Calculations on the (110) surface of Na2Te in Fm-3m (12.9 Å film) with LDA yield an E_vac − E_VBM of 4.8 eV. Calculations on the (010) surface of YSc5N6 in Cmmm (20.4 Å film) with r2SCAN yield an E_vac − E_VBM of 4.0 eV. With PBEsol, we obtain for the (100) facet of platinum palladium silicide (PtPdSi) in I-4m2 (4.0 Å film) (remark: doubtful) a mean density of states in a window of roughly ±0.2 eV centred on EF of 0.422 states/eV per atom. With PBE+D3(BJ), we obtain for InTeI in P2₁/c a CBM effective mass of 1.07 m_0. With r2SCAN, we obtain for LuScGeSiO₇ in P1 a CBM effective mass of 0.51 m_0. Calculations on the (110) facet of L10 NiZn in P4/mmm (7.7 Å film) with PBE (remark: doubtful) yield a mean density of states in a window of roughly ±0.2 eV centred on EF of 0.518 states/eV per atom. With PW91, we obtain for SnC₂SiO₈ in Imm2 a CBM effective mass of 0.39 m_0. Calculations on the (010) facet of YCN in C2/m (9.3 Å film) with r2SCAN yield a mean nearest-neighbor separation of 1.665 Å, a slab thickness d between the centres of the outermost atoms of 7.867 Å and a minimum distance between any two atoms of 1.252 Å. Calculations on WSn₂ intermetallic in P6₂22 with r2SCAN yield a volume of 19 Å³ per atom. Calculations on the (11-20) surface of ZrCrCN in P3m1 (9.1 Å film) with LDA yield a magnetization M of 0.0 μB per atom. Calculations on the (100) facet of indium gallium telluride (In₂GaTe₃) in Immm (4.3 Å film) with r2SCAN yield a work function Φ of 4.8 eV. With MACE-MPA-0+D3(BJ) (machine-learned potential), we obtain for Ba₂N₂C₂S₂ICl in Pm a compression modulus of 30 GPa. Calculations on Ge substituting for Ga in zinc-blende GaSb in F-43m (1 in 16) with PET-OMat-S (machine-learned potential) yield a ΔE_sub of 0.7 eV. With PBE+D3(BJ), we obtain for the V_As⁰ defect in aluminum arsenide (32-atom cell) (remark: doubtful) a net spin magnetic moment per cell of 0.985 μ_B. With SevenNet-l3i5+D3(BJ) (machine-learned potential), we obtain for yttrium indium aluminum oxide (YInAl₂O₆) in Imm2 a compression modulus of 191 GPa. With PBE, we obtain for the V_Si⁰ defect in orthorhombic tridymite (silicon dioxide) in C222₁ (36-atom cell) a net spin magnetic moment per cell of 4 μ_B and a maximum local spin moment of 0.713 μ_B. Calculations on the (10-11) facet of barium germanide (BaGe₃) in P6₃/mmc (11.5 Å film) with PBEsol+D3(BJ) yield a work function Φ of 3.6 eV. Experimentally, Sr2MgWO6 (I4/m) has a = 5.588, c = 7.945 Å (295 K, powder diffraction). With LDA, we obtain for Sr2MgWO6 in I4/m a unit cell dimension a of 5.497 Å and a c of 7.902 Å. With r2SCAN, we obtain for B substituting for N in Hf3CN2 in P-3m1 (1 in 8) (remark: doubtful) a ΔE_sub of 2.3 eV. Calculations on the (100) facet of calcium beryllium germanide (CaBe₂Ge₂) in P4/nmm (8.1 Å film) with LDA (remark: doubtful: it includes the strain energy of another functional's geometry) yield a surface energy per unit area of 1.3 J/m^2. Calculations on Sc₂Cd₂InGaC₄ in I-42m with MACE-MPA-0 (machine-learned potential) (remark: doubtful: the cell and its end members may not have kept one structure) yield a mixing energy relative to ScCdInC₂ and ScCdGaC₂ in the P-4m2 structure of -3.545 meV atom⁻¹. Calculations on a two-dimensional structure of Sn₂Ge₂SSe₃ in Pm (1 layer) with LDA yield a calculated VBM–CBM gap of 0.8 eV. With PBE, we obtain for iron cobalt nitride (FeCoN) in Pmn2₁ a unit cell dimension a of 2.808 Å, a lattice constant b of 4.337 Å, a c of 4.634 Å, a density of 7.578 g/cm3, a mean nearest-neighbor separation of 1.884 Å and a minimum distance between any two atoms of 1.881 Å. With PBEsol, we obtain for the V_Hf⁰ defect in hafnium titanium iridium silicide (HfTiIr₂Si₄) in Pm (32-atom cell) a mean density of states in a window of roughly ±0.4 eV centred on EF of 0.508 states/eV per atom. As measured, WSnO4 (Pnna) has a volume of 13.65 Å³/atom (diffraction). Calculations on tungsten tin oxide (WSnO₄) in Cmmm with PBEsol yield a volume of 12 Å³ per atom. Calculations on the V_Ru⁰ defect in hafnium titanium ruthenium nitride (HfTiRuN₃) in P3m1 (24-atom cell) with PBE (remark: doubtful) yield a mean density of states in a window of roughly ±0.4 eV centred on EF of 0.319 states/eV per atom. Calculations on a two-dimensional structure of boron nitride in P-6m2 (2 layers) with rev-vdW-DF2 yield an energy of cleavage of 0.4 J/m^2. With PBEsol, we obtain for the As_C defect in Si₅C in I-4m2 (1 in 5) a mean density of states in a window of roughly ±0.4 eV centred on EF of 0.131 states/eV per atom. Calculations on the (101) facet of titanium diantimonide in I4/mcm (11.0 Å film) with PBE yield a mean nearest-neighbor separation of 2.822 Å, a slab thickness d between the centres of the outermost atoms of 9.584 Å and a minimum distance between any two atoms of 2.765 Å. With PBE+D3(BJ), we obtain for BiSb₃Se₄Te₂ in Pm a volume of 28 Å³ per atom. Calculations on ordered Ba₀.₅Sr₀.₅Cd in Fm-3m with PET-OMAD-S (machine-learned potential) yield a Hill shear modulus of 14.36 GPa, an aggregate Young's modulus Y (VRH) of 36.28 GPa, a largest normal-mode wavenumber at the simulation cell's Brillouin-zone center of 100.6 1/cm, a polycrystalline Poisson's ratio ν (Hill average) of 0.263, a polycrystalline P-wave velocity of 2.834 km s⁻¹ and an aggregate shear-wave velocity VS of 1.607 km s⁻¹. Calculations on the (100) facet of CoCu intermetallic in C2/m (8.2 Å film) with PBE yield a mean density of states in a window of roughly ±0.2 eV centred on EF of 1.024 states/eV per atom, a spin polarization ratio near the Fermi energy of -66.39 % and a maximum local spin moment of 1.722 μ_B.